Computed values

Al₄NP₃ (Amm2) by GFN1-xTB (tight binding) -> incompressibility 72 GPa
AsNi₂PRh₂ (P4mm) by GGA-PBEsol -> incompressibility 232 GPa
Al₄GaInP₂Sb₄ (Cm) by PET-OMat-S (machine-learned potential) -> incompressibility 54 GPa
BiBr₃CdCl₃Rb (P1) by HSE -> incompressibility 12 GPa
F₃Li₂Rb (I4/mmm) by PET-MAD-S 1.6 (machine-learned potential) -> incompressibility 51 GPa
AlInO₂ (P6₃/mmc) by vdW-DF2 -> incompressibility 109 GPa
CdHg₂Te₄Zn (P3m1) by PET-OMat-S+D3(BJ) (machine-learned potential) -> incompressibility 41 GPa
Cd₄MgS₂Se₃ (R3m) by PET-OMat-S (machine-learned potential) -> incompressibility 48 GPa
PtRuW (P4/nmm) by PET-OMat-S (machine-learned potential) -> incompressibility 256 GPa
Al₇GaSb₈ (P3m1) by GGA-PBEsol -> incompressibility 54 GPa
Al₃As₇Ga₂In₂ (R3m) by PET-MAD-S 1.6 (machine-learned potential) -> incompressibility 63 GPa
BeHgMg₂Te₆Zn₂ (C2) by GGA-PBEsol -> incompressibility 45 GPa
AlBGa₃P₅ (R3m) by GFN1-xTB (tight binding) -> incompressibility 80 GPa
AlGaSb₂ (R3m) by GGA-PBEsol -> incompressibility 50 GPa
BGaLi₂S₄ (I-4) by GGA-PBEsol -> incompressibility 57 GPa
HfSi₄Zr₇ (Amm2) by GGA-PBEsol -> incompressibility 136 GPa
SrAuSi (P-6m2) by PET-OMat-S (machine-learned potential) -> incompressibility 58 GPa
In₄SSe₃ (Pm) by rVV10 -> incompressibility 28 GPa
Cu₂In₄PS₄Sb (C222) by GGA-PBEsol -> incompressibility 65 GPa
MoZn₆Zr (P4/mmm) by MACE-MPA-0 (machine-learned potential) -> incompressibility 105 GPa
Sr2ScTaO6 (P4/mmm) by SOGGA -> incompressibility 165 GPa
CaSe₄SnSr₂ (P2/m) by PET-MAD-S 1.6 (machine-learned potential) -> incompressibility 48 GPa
K2Mg2SbP (P21/m), 2 + 2 superlattice by GGA-PBEsol -> incompressibility 26 GPa
Ge₂PtZr (P4/nmm) by HSE -> incompressibility 137 GPa
beta-platinic oxide by PET-OMAD-S (machine-learned potential) -> incompressibility 219 GPa [measured: PtO2 (Pa-3): bulk modulus 314 GPa]
Fe₂MnNZn (P4/mmm) by PET-OMat-S (machine-learned potential) -> incompressibility 97 GPa
Sc3Ni2Zn (P4/mmm) by PET-OMat-S (machine-learned potential) -> incompressibility 91 GPa
CaSc2TiO6 (R3) by GGA-PBEsol -> incompressibility 168 GPa
I₂Pb₂Te (R-3m) by rVV10 -> incompressibility 23 GPa
GeSiSn₂ (Imm2) by PET-MAD-S 1.6 (machine-learned potential) -> incompressibility 54 GPa
NbAu3 (P4/mmm) by PET-OMat-S (machine-learned potential) -> incompressibility 148 GPa
chalcopyrite CuTe₂Tl by LDA -> incompressibility 49 GPa